Task: estimate the HSEsol+SOC result for a (101) thin film of LaYAu4 (around 10 angstroms thick, outermost gold swapped out for silver).
Answer: electronic density of states near the Fermi level (within about 0.2 eV) 0.413 states/eV per atom

Task: estimate the DFT-PBEsol result for the (110) face of BaMg (P4/mmm, no. 123) (12.2 Å slab).
Answer: E_surf 0.5 J/m²

Task: estimate the HSE12s result for Ge substituting for Si in Pd4Si (Fdd2) (25% Ge).
Answer: electronic density of states near the Fermi level (within about 0.4 eV) 0.299 states/eV per atom

Q: What does DFT (LDA) give for the (11-20) face of Ba3Ca (P-6m2, no. 187) (6.3 Å slab) (remark: doubtful: a label or description may not fit the structure that was computed)?
A: The electronic density of states near the Fermi level (within about 0.2 eV) is 1.809 states/eV per atom.

Task: estimate the MACE-MPA-0 (machine-learned potential) result for Fe3Co2Pt4Ni (Pmm2).
Answer: formation energy per atom -0.1 eV/atom

Task: estimate the DFT (LDA) result for a sheet of Sn2ZrF8 (C2/m) (1 layer) (remark: doubtful).
Answer: CBM effective mass 1.98 mₑ

Q: What does DFT (r2SCAN) give for the (010) face of BaCaO2 (Pnma, no. 62) (9.2 Å slab)?
A: The ionization potential is 2.3 eV.

Task: estimate the PBEsol+D3+SOC result for an isolated sheet of GaSF (P3m1, no. 156) (2 layers thick) (remark: doubtful).
Answer: ionization potential 3.9 eV

Task: estimate the r²SCAN+D4 result for the (0001) face of Mg3BN3 (P63/m, no. 176) (11.2 Å slab).
Answer: calculated bandgap energy 2.5 eV

Q: What does DFT-PBEsol give for the (11-20) surface of ZnMoF6 (R-3) (13.0 Å film)?
A: The total magnetic moment per atom is 0.2 μB per atom.

Task: estimate the DFT (r2SCAN) result for A15 Nb3Au.
Answer: electronic density of states near the Fermi level (within about 0.4 eV) 1.146 states/eV per atom

Task: estimate the DFT-PBEsol result for TiTa2Ge2 (P4/mbm, no. 127).
Answer: formation energy per atom -0.5 eV/atom

Q: What does DFT (r2SCAN) give for a Bi_S center (next to 1 Ag, 1 Cd and 2 In) in AgCd2InS4 (Cm, no. 8) (1-in-16 replacement)?
A: The substitutional energy is 2.2 eV.

Q: What does r²SCAN+rVV10 give for a Cu_Ge center (site 2 of 2) in Co2GeSi (R3, no. 146) (1-in-8 replacement) (remark: doubtful: the moment doesn't fit the electron count, so bands are partly filled on this k-mesh)?
A: The net magnetic moment of the simulation cell (spin only) is 4.875 μB and the maximum local spin moment is 0.825 μB.

Q: What does DFT-PBEsol give for a neutral Ga-on-Sr antisite in SrAg3Ga2 (P-1) (24-atom cell, from the pure elements)?
A: The defect formation energy is 2.6 eV.

Q: What does PET-OMat-S (machine-learned potential) give for the (100) face of Rb2UO4 (I4/mmm, no. 139) (4.3 Å slab)?
A: The E_surf is 0.4 J/m².

Q: What does hybrid DFT (HSE06) give for ScNbO4 (Cmcm)?
A: The volumetric mass density is 3.906 g cm⁻³, the mean nearest-neighbour distance is 1.872 Å, the a is 5.914 Å, the cell parameter along the b axis is 8.870 Å, the unit-cell edge length c is 6.543 Å and the mean bond length at the Nb site for 4-fold coordination is 1.844 Å.

Task: estimate the DFT (r2SCAN) result for a V_Ru (q = 0) center (site 3 of 3) in Zr4Ru5Ga (P4/mmm, no. 123) (40-atom supercell).
Answer: average outward breathing displacement of the defect's nearest neighbours -0.004 Å and max. displacement of host atoms 0.115 Å

Q: What does rev-vdW-DF2 give for a neutral S vacancy (site 4 of 8) in TaWV2S8 (P3m1) (36-atom cell, from the pure elements)?
A: The defect formation energy is 3.5 eV.

Q: What does PBEsol+DMFT give for an Au_Rh center (site 4 of 4) in RuRh7Pt4 (P-3m1, no. 164) (14.3% Au doping)?
A: The largest lasting magnetic moment of any d shell in the paramagnetic regime is 0.243 μB and the highest instantaneous on-site magnetic moment of the d electrons is 1.613 μB.

Q: What does PET-OMAD-S (machine-learned potential) give for MgCdHg2S4 (I-42m, no. 121)?
A: The B_0 is 58 GPa.

Q: What does hybrid DFT (HSE06) give for TiVAl2 (P4/mmm, no. 123)?
A: The electronic density of states near the Fermi level (within about 0.2 eV) is 0.419 states/eV per atom and the avg. Fermi velocity v_F is 4.775 10⁵ m/s.

Task: estimate the hybrid DFT (HSE06) result for Ti3SiGe2 (P63/mmc, no. 194).
Answer: electronic density of states near the Fermi level (within about 0.4 eV) 0.242 states/eV per atom

Task: estimate the HISS result for D019 Fe3Sn (P63/mmc) (remark: doubtful: the cells may be in different spin or electronic states, so their differences needn't come from the stated change).
Answer: electronic density of states near the Fermi level (within about 0.4 eV) 0.317 states/eV per atom, electron spin polarization in an energy window around E_F -34.27 % and maximum local spin moment 3.080 μB
Measurements on it find an ordered moment of 2.27 μB (single crystal, for Fe, 2 K, SQUID saturation magnetisation per Fe).